1. Zn3CdMgSe5 [R3m]: r²SCAN+rVV10 bulk modulus 60 GPa
2. AuBiSe2 [P2/m]: r²SCAN+rVV10 net magnetic moment 0.00 μB/atom
3. Li6BaCa3P2N8 [P21/c], (102) surface: r²SCAN surface energy 0.91 J/m2
4. ScCa2O3 [Immm]: r²SCAN elongation of the equilibrium shape 1.06, flatness of the equilibrium shape 1.06, share of the equilibrium shape on its main form of face 28 %, mean surface energy of the equilibrium shape 0.75 J/m², formation energy of a 5 nm particle -3.055 eV per atom, sphericity of the equilibrium shape 0.90
5. wolframite-type MgMoO4 [P2/c]: r²SCAN+rVV10 density 4.73 g/cm³, energy above competing phases -76 meV/atom, cohesive energy 5.73 eV/atom
6. RuY3Te2 [C2/m]: r²SCAN shear modulus 31 GPa, Young's modulus 81 GPa
7. Al8GaAu3 [Pm-3m]: revTPSS density 6.71 g/cm³, states at Fermi level 0.26 per eV per atom
8. AlBeMgF7 [Cmce]: HSE calculated band gap 9.50 eV
9. Y2LiAsO6 (010) [P21/c]: r²SCAN surface energy 1.36 J/m2
10. YCdAsSe [P-3], (0001) surface: r²SCAN+rVV10 surface energy 0.24 J/m2
11. Ta3CsO6 (0001) [R-3]: r²SCAN+rVV10 surface energy 0.44 J/m2
12. ZnPt7Y6 [R-3]: r²SCAN volume 20.5 Å³/atom
13. Pt3MgB2 [P6222]: r²SCAN net magnetic moment 0.00 μB/atom
14. GaFe7 [I4/mmm]: r²SCAN largest atomic moment 2.71 μB, magnetisation 2.19 T, size of the spin polarisation at Fermi level 35 %, lead of parallel spins over the best other order 81 meV per magnetic atom
15. TcNi4Mg12LiO18 [P4/nmm]: r²SCAN+U (remark: the magnetic order is undecided) largest atomic moment 1.68 μB, magnetisation 0.00 T, lead of parallel spins over the best other order -37 meV per magnetic atom
16. MnCs2Se2 [Ibam]: r²SCAN+rVV10 volume 35.6 Å³/atom; vs measured: volume = 36.33 Å³/atom (diffraction)
17. NiPS3 (nickel thiophosphate) [C2/m]: r²SCAN+rVV10 largest atomic moment 1.39 μB, magnetisation 0.00 T, lead of parallel spins over the best other order -56 meV per magnetic atom; vs measured: ordered moment = 1.05 μB (monoclinic layered honeycomb, for Ni, quoted from earlier experiment)
18. CdRu3 [P-3m1]: r²SCAN net magnetic moment 0.00 μB/atom
19. Zn3Ga2Sn2SiN8 [Pc], (110) surface: r²SCAN (remark: may be polar) surface energy 1.60 J/m2
20. HfHgCuNaO4 [P2/c], copper-site nickel: the study of a defect (r²SCAN, along one configuration coordinate) width of the defect's emission band at half its height, at 300 K 0.38 eV, defect's Huang-Rhys factor 6.6
21. Ag2W2O7 (silver ditungstate) [Fd-3m]: r²SCAN calculated band gap 0.00 eV
22. Zn6Ba5Li5K6RbGeF36 [Cm]: r²SCAN0 calculated band gap 6.58 eV
23. Mo2V2O11 [Cc], copper interstitial: r²SCAN volume that one added Cu atom takes up 23.5 Å³, change of the cell's net moment with one Cu atom added 1.08 μB
24. Al7Au23La16SiI [P1]: r²SCAN density 10.06 g/cm³, energy above competing phases 49 meV/atom, cohesive energy 4.45 eV/atom, states at Fermi level 0.61 per eV per atom
25. CsTaO3 (caesium tantalate) [Pbcm]: r²SCAN net magnetic moment 0.00 μB/atom
26. V2SnI6 [P-31m]: r²SCAN+rVV10 density 5.21 g/cm³, energy above competing phases 62 meV/atom, cohesive energy 3.13 eV/atom
27. Sn4CuS8 [F-43m]: r²SCAN volume 22.2 Å³/atom
28. Sc12CsTe15 [P-62m]: r²SCAN+rVV10 mean surface energy of the equilibrium shape 0.36 J/m², share of the equilibrium shape on its main form of face 62 %, flatness of the equilibrium shape 3.09, elongation of the equilibrium shape 1, sphericity of the equilibrium shape 0.73, formation energy of a 5 nm particle -1.294 eV per atom
29. BiLaBa4Se4 [I4/m]: r²SCAN bulk modulus 39 GPa
30. Ta10Ge6Si (2-1-12) [P-31m]: r²SCAN work function 4.26 eV
31. Hf2CN4 [P-3m1]: HSE net magnetic moment 0.00 μB/atom
32. Ga2SeS [P63mc]: HSE06+D3 net magnetic moment 0.00 μB/atom